Computed values

Compound  Space group  Case  Theory  Remark  Result  experiment
AuLi2Zn  F-43m, no. 216  -  WC  -  cell volume per atom 14.3 A^3/atom  -
CoNiW2As4  P-3m1, no. 164  on the lattice of CoNiW2P4  HSE06  -  calculated E_gap 0.00 eV  -
Hf2WPd  P4/mmm, no. 123  +3% uniaxial strain along [110]  PBEsol  -  calculated E_gap 0.00 eV  -
In4Al2N5Sb  P3m1  -  r²SCAN+SOC  -  formation energy -0.23 eV/atom  -
Nb2PtAu  P4/mmm, no. 123  on the lattice of Nb2PtNi  LDA  doubtful  mean density of states in a window of roughly ±0.2 eV centred on E_F 0.605 states/eV per atom; average Fermi velocity 5.082 10⁵ m/s  -
TlIO3  R3m  -  PBEsol  -  lowest zone-center optical phonon frequency (negative if imaginary) 46.76 cm⁻¹  -
MoGeO2  R-3m  -  r2SCAN  -  cell volume per atom 11.8 A^3/atom  -
LuCo2Ge2  Fmmm, no. 69  -  HSE06  -  cell volume per atom 15.0 A^3/atom  -
zinc(II) selenide  P3m1, no. 156  -  HSE06  -  cell volume per atom 23.2 A^3/atom  ZnSe (F-43m): volume 22.55 Å³/atom (diffraction)
Cu3Ni3Sn2  Fmmm, no. 69  +1.5% biaxial strain in the (100) plane  r2SCAN  without LO-TO splitting  highest-frequency Γ mode without LO–TO splitting 246 cm⁻¹  -
Ta3VPt4  I4/mmm, no. 139  -  PBEsol  -  cell volume per atom 15.4 A^3/atom  -
Hg3Zn4S7  I-4m2  -  PBEsol  -  cell volume per atom 21.7 A^3/atom  -